First-principles data

Crystal  Space group  Case  Theory  Remark  Highest zone-center phonon [cm⁻¹]  measured
MgZr$_3$N  Pmmm  -  PBEsol  without LO-TO splitting  584  -
LiSr$_2$CuO$_4$  P4/mmm  -  PBEsol  without LO-TO splitting  584  -
PtAuBi$_3$  P2$_1$/m  at the lattice parameters of NiAuBi$_3$  PET-OMat-S (machine-learned potential)  without LO-TO splitting  139  -
Ga2AlNSb2  P3m1  -  PET-OMat-S (machine-learned potential)  without LO-TO splitting  542  -
TiCuZn  P4mm  -  PBEsol  without LO-TO splitting  246  -
WV$_2$N  C2/m  -  PET-OMat-S (machine-learned potential)  without LO-TO splitting  699  -
Cu$_4$S$_3$O  I$\bar{4}$2m  under 5 GPa  HSE06  without LO-TO splitting  439  -
PdCu4  I4/m  +2.25% uniaxial strain along [001]  PBEsol  without LO-TO splitting  232  -
In$_4$Al$_4$P$_3$As$_5$  Cm  -  r²SCAN  without LO-TO splitting  408  -
ZrAuF$_6$  P$\bar{1}$  -  r2SCAN+D3(BJ)  without LO-TO splitting  608  -
cesium hexafluoroaurate  R$\bar{3}$m  biaxial ε$_∥$ = +1%, (0001) plane  PBE0-1/3+SOC  without LO-TO splitting  655  unstrained CsAuF6 (R-3): highest zone-centre phonon 640 cm⁻¹ (powder, infrared absorption)
Hf$_2$CN$_4$  P$\bar{3}$m1  -  PET-OMAD-S (machine-learned potential)  without LO-TO splitting  2083  -
Sr$_4$SiGeO$_8$  F222  +0.75% shear, axes [100] and [001]  rigid-ion Morse (force field)  without LO-TO splitting  880  -
CsLi$_2$SeCl  I4mm  -  PBEsol  without LO-TO splitting  408  -
Re$_3$N  P$\bar{6}$m2  -  PBEsol  without LO-TO splitting  535  -
SrPdP  P$\bar{6}$m2  -  r²SCAN  without LO-TO splitting  298  -
L12-ordered Fe$_3$Pt  -  -  HSE06  doubtful: the run may have ended in a false, metastable or unconverged electronic or spin state; without LO-TO splitting  242  -
MgVO$_3$  Cmcm  biaxial ε$_∥$ = +1.6%, (100) plane  r²SCAN  without LO-TO splitting  968  -
RbInW$_2$O$_8$  P$\bar{3}$m1  -  PBEsol  without LO-TO splitting  999  -
Bi$_3$SbS$_4$Br$_4$  P1  biaxial ε$_∥$ = +2.4%, (100) plane  r2SCAN+D3(BJ)  without LO-TO splitting  323  -
Na3SbSe4  I-42m  -  r²SCAN  without LO-TO splitting  251  -
Gd$_2$N  R$\bar{3}$m  -  PBEsol  without LO-TO splitting  383  -
Pd$_3$Zn  Pm$\bar{3}$m  biaxial ε$_∥$ = -0.75%, (001) plane  HSE06  without LO-TO splitting  218  -
SrBa$_3$S$_4$  Cmmm  -  MACE-MPA-0 (machine-learned potential)  without LO-TO splitting  224  -
LiAg$_2$Si  Fm$\bar{3}$m  at the lattice parameters of LiCu$_2$Si  AM05  without LO-TO splitting  518  -
Sc$_2$Co$_3$Ga  R$\bar{3}$m  uniaxial strain ε = -0.5% along [1$\bar{1}$00]  PET-OMat-S (machine-learned potential)  without LO-TO splitting  333  -
ScGeSe$_3$  Cmc2$_1$  biaxial ε$_∥$ = -0.5%, (010) plane  rVV10  without LO-TO splitting  259  -
BaSrCrTaO$_6$  F$\bar{4}$3m  -  PBEsol  not the ground state; without LO-TO splitting  810  -
Ti$_2$NbV$_2$Fe  C2/m  biaxial ε$_∥$ = -4.5%, (100) plane  PET-OMat-S (machine-learned potential)  without LO-TO splitting  407  -
BaLaAl$_2$O$_6$  Fm$\bar{3}$m  -  SevenNet-l3i5 (machine-learned potential)  without LO-TO splitting  690  -
Hf3SrBaSe8  Cm, #8  fixed BaSrHf3S8 cell  MACE-MPA-0 (machine-learned potential)  without LO-TO splitting  236  -
Cu2ZnSnSe4  I-42m  -2.4% uniaxial strain along [110]  PBEsol  without LO-TO splitting  227  unstrained Cu2ZnSnSe4 (I-4): highest zone-centre phonon 236 cm⁻¹ (powder, Raman)